Q: What does PBEsol give for AlMo [Cmmm] (+4.5% axial strain in the [100] direction)?
A: The volume is 15.1 Å³/atom.

Q: What does PBE give for InS [I4/mcm]?
A: The volume is 26.4 Å³/atom.
Experimentally, InS (Pnnm) has a volume of 23.29 Å³/atom (diffraction).

Q: What does AM05 give for ordered TiPtSi0.5Ge0.5 [P-4m2] (-3.6% axial strain in the [100] direction)?
A: The volume is 16.7 Å³/atom.

Q: What does PBEsol give for ordered Hg0.5Zn0.5Se [P3m1] (+2.4% axial strain in the [1-100] direction)?
A: The volume is 25.7 Å³/atom.

Q: What does MACE-MPA-0 (machine-learned potential) give for rocksalt FNa (under 6 GPa)?
A: The volume is 11.6 Å³/atom.
In experiments on FNa (Fm-3m) at ambient pressure, the volume is 12.49 Å³/atom (341 K, diffraction).

Task: estimate the PET-MAD-S 1.6 (machine-learned potential) result for ordered Sc0.25In0.25Al0.5N [P1] (P1 site ordering, fraction of unlike pairs = 56%).
Answer: volume 12.4 Å³/atom

Q: What does PET-OMat-S+D3(BJ) (machine-learned potential) give for Ag2CeAs2 [P-3m1]?
A: The volume is 21.3 Å³/atom.

Task: estimate the MACE-MPA-0 (machine-learned potential) result for CN2TaW2 [P3m1] (under 2 GPa).
Answer: volume 12.0 Å³/atom

Q: What does GFN1-xTB (tight binding) give for CoNi2Si6 [I4/mmm] (biaxial ε∥ = -0.5%, (110) plane) (remark: doubtful: it relaxed to a cell whose proportions differ from the given one's by over 8%)?
A: The volume is 14.5 Å³/atom.

Q: What does PBEsol give for tetragonal rutile O2V?
A: The volume is 9.7 Å³/atom.
As measured, it has a volume of 9.77 Å³/atom (diffraction).

Q: What does MACE-MPA-0 (machine-learned potential) give for Sr2HfTiO6 [Amm2]?
A: The volume is 13.4 Å³/atom.

Q: What does LDA give for ordered ZnBr1.5I0.5 [P-6m2]?
A: The volume is 28.4 Å³/atom.